Calculated properties

## ordered AlAs₀.₅Sb₀.₅ (P3m1, #156)
PBEsol results
c33: 126.4 GPa
c44: 25.68 GPa
Poisson's ratio (Voigt–Reuss–Hill average): 0.277
HV (empirical estimate): 4.817 GPa
polycrystalline longitudinal sound velocity: 5.082 km s⁻¹
transverse acoustic velocity vT in polycrystalline form: 2.824 km s⁻¹

## half-Heusler LiZnAs (F-43m)
PET-OMat-S+D3(BJ) (machine-learned potential) results
cell volume per atom: 16.7 Å3/atom

## LaCoGe₃ (I4mm, #107)
r²SCAN results
remark: without LO-TO splitting
ω_max(Γ): 273 cm-1

## MoN (P63/mmc), +2.4% biaxial strain in the (10-10) plane
HISS results
calculated VBM–CBM gap: 0.00 eV
experiment: unstrained MoN (P63mc): band gap = 0 eV (a metal, no gap)